| compound | symmetry | system | method | remark | cell volume per atom [Å^3/atom] | measured |
|---|---|---|---|---|---|---|
| Mn₄Pd₃Ni | P4/mmm, #123 | - | HISS | - | 15.1 | - |
| Fr₂MoCuI₆ | Fm3̄m, #225 | - | PBEsol | not the ground state | 35.8 | - |
| Zr₃InB | Pm3̄m, #221 | - | optPBE-vdW | - | 20.4 | - |
| Sr₂CuO₃ | Immm, #71 | - | HSE06 | - | 14.5 | volume = 14.54 Å³/atom (diffraction) |
| Hf₂CrMn₃ | R3̄m, #166 | uniaxial strain ∥ [11̄00]: -1.5% | r²SCAN | doubtful | 15.3 | - |
| chalcopyrite In₀.₅Ga₀.₅P | - | - | PET-OMat-S (machine-learned potential) | - | 23.5 | - |
| CaCuO₂ | P4/mmm, #123 | +1.6% (110) biaxial strain | MS2 | - | 12.0 | - |
| Cs₂YbCl₄ | I4/mmm, #139 | +0.75% (001) biaxial strain | r²SCAN | - | 36.2 | - |
| AlGa₃S₂Se₄ | Cm, #8 | - | HSE06 | - | 27.9 | - |
| CSi₇ | P4̄m2, #115 | - | GFN1-xTB (tight binding) | - | 18.8 | - |
| Ta2Si3C4Ge | R3m | at 6 GPa | PBEsol | - | 13.0 | - |
| BaMg2Ge2 | Fmmm | - | LDA | - | 23.7 | BaMg2Ge2 (I4/mmm): volume = 24.71 Å³/atom (diffraction) |
| LaY3Ni4 | Cm | - | N12 | - | 20.2 | - |
| ZnAsSe₂S | P1̄, #2 | - | HSE06+D3(BJ) | - | 21.6 | - |
| alpha-RbN3 | I4/mcm | - | r²SCAN | - | 18.6 | - |
| ordered Sr₁.₇₅Ca₀.₂₅P | R3m, #160 | - | optB88-vdW | - | 40.3 | - |
| CsCd2BO3Cl2 | R32 | - | r2SCAN+D3(BJ) | - | 26.5 | - |
| CsRbKP | F-43m | - | PET-MAD-S 1.6+D3(BJ) (machine-learned potential) | - | 34.3 | - |
| ordered AlP₀.₈As₀.₂ | I4̄m2, #119 | - | PET-OMAD-S (machine-learned potential) | - | 20.9 | - |
| Cu₂Sc₂STe₃ | C2, #5 | - | LDA | - | 21.6 | - |
| Au₅GaSb | P4/mmm, #123 | - | PBEsol | - | 18.7 | - |
| Ir₂Ni | P3̄m1, #164 | - | r2SCAN+rVV10 | - | 13.1 | - |
| CaMgY₄O₈ | Amm2, #38 | - | r²SCAN | - | 13.7 | - |
| RbKPtC₂ | P3m1, #156 | - | r²SCAN | - | 25.1 | - |
| BaCaTiSe4 | P4/nbm | - | r2SCAN+SOC | - | 35.1 | - |
| CuSn₄ | Ccce, #68 | uniaxial strain ∥ [010]: -2% | PET-MAD-S 1.6 (machine-learned potential) | doubtful | 24.7 | - |
| Cu₂Al₂STe₃ | C2, #5 | - | PBEsol | - | 24.4 | - |
| Mg2SeTe | P4/mmm | - | PET-MAD-S 1.6 (machine-learned potential) | - | 23.5 | - |
| Sc₂S₂O₆ClF | Pm, #6 | - | SevenNet-0 (machine-learned potential) | - | 16.5 | - |
| LaFeGe₃ | I4mm, #107 | - | r²SCAN | - | 18.8 | volume = 19.01 Å³/atom (295 K, diffraction) |
| HgCdS2 | Cm | - | LDA | - | 24.4 | - |
| TiNb₃Pd₈ | Immm, #71 | - | PBEsol | - | 15.4 | - |